Computed values

cadmium thiogallate (CdGa2S4); r2SCAN+rVV10; lattice constant a 5.556 Å; lattice constant c 10.144 Å; vs experiment: a = 5.536, c = 10.16 Å (defect chalcopyrite, powder, 300 K, X-ray diffraction)
CrOCl (space group Pmmn); revTPSS (remark: it relaxed far from the starting structure); lattice constant a 3.170 Å; lattice constant b 3.883 Å; lattice constant c 9.460 Å; vs experiment: a = 3.179 Å (on the paper's own axes)
Ruddlesden–Popper Sr3Ti2O7; DFT-PBEsol; lattice constant a 3.886 Å; lattice constant c 20.214 Å; vs experiment: a = 3.899, c = 20.31 Å (X-ray and neutron powder diffraction)
HoN (space group Fm-3m); r2SCAN+rVV10; lattice constant a 4.837 Å; vs experiment: a = 4.87 Å (powder)
Tl2Te3 (space group Cc); r2SCAN0; lattice constant a 12.139 Å; lattice constant b 6.893 Å; lattice constant c 10.620 Å; cell angle β 123.20 degrees
CdCl2-type CoCl2; r2SCAN+D4; lattice constant a 3.534 Å; lattice constant c 17.321 Å; vs experiment: a = 3.544 Å (CdCl2 type)
cubic UN; SCAN; lattice constant a 4.829 Å; vs experiment: a = 4.889 Å (face-centred cubic)
Na2Te (space group Fm-3m); r2SCAN+D3; lattice constant a 7.207 Å; vs experiment: a = 7.314 Å (antifluorite)